First-principles data

* In2CrO6 (space group P-31m), +3% uniaxial strain along [0001]: r2SCAN calculated E$_{gap}$ 0.69 eV
* AlB$_{3}$P$_{4}$ (space group Pmm2): WC (remark: doubtful: the gap is so narrow that the bands may be crossed or inverted) calculated E$_{gap}$ 0.02 eV
* ZrHfCaBaO$_{6}$ (space group F-43m), constrained to the SrCaHfZrO$_{6}$ lattice: r2SCAN calculated E$_{gap}$ 4.03 eV
* C49 titanium disilicide, ε = +2% along [010], all other strain components zero: PBE calculated E$_{gap}$ 0.00 eV; vs expt.: unstrained TiSi2 (C49, Cmcm): band gap = 0 eV (metallic, no gap)
* Nb$_{4}$P$_{2}$O (space group P-6m2): LDA (VWN) calculated E$_{gap}$ 0.00 eV
* cubic aluminum monophosphide, +1% isotropic strain within the (110) plane: HSE06 calculated E$_{gap}$ 2.29 eV; vs expt.: unstrained AlP (F-43m): band gap = 2.45 eV (300 K)
* AlB3As4 (space group P-43m): LDA calculated E$_{gap}$ 0.89 eV
* ordered CoGe$_{0.5}$Si$_{0.5}$ (space group P2$_{1}$), [010]–[001] shear strain: +2.25%: PBE calculated E$_{gap}$ 0.00 eV
* akimotoite (MgSiO3) (space group R-3), -2% uniaxial strain along [0001]: r2SCAN+rVV10 calculated E$_{gap}$ 7.17 eV; vs expt.: unstrained MgSiO3 (enstatite, Pbca): band gap = 8.8 eV (300 K, normal-incidence specular reflectance)
* GaInO$_{3}$ (space group R32), (10-10) in-plane biaxial strain of -2.25%, no out-of-plane cell relaxation: HSE06@PBE calculated E$_{gap}$ 3.25 eV; vs expt.: unstrained GaInO3 (β-Ga2O3 type, C2/m): band gap = 3.3 eV (approximate)
* ThTi$_{2}$O$_{6}$ (thorium titanate) (space group C2/c): HSE06 calculated E$_{gap}$ 4.85 eV
* W$_{2}$MoSe$_{6}$, sheet: HSE06@PBE calculated E$_{gap}$ 2.09 eV
* SiC$_{7}$ (space group P-43m): GW (G0W0@PBEsol) calculated E$_{gap}$ 3.76 eV
* open-framework Si (Si24) (space group Cmcm): HSE06 calculated E$_{gap}$ 1.08 eV; vs expt.: band gap = 1.29 eV (powder, optical absorption edge)
* TlAgTe (space group Pnma), +1.6% isotropic strain within the (001) plane: HSE06@PBE calculated E$_{gap}$ 1.15 eV
* Cd$_{2}$ZnMg$_{3}$S$_{3}$Se$_{3}$ (space group Cm), +3% [010] uniaxial strain: HSE06@PBE calculated E$_{gap}$ 2.53 eV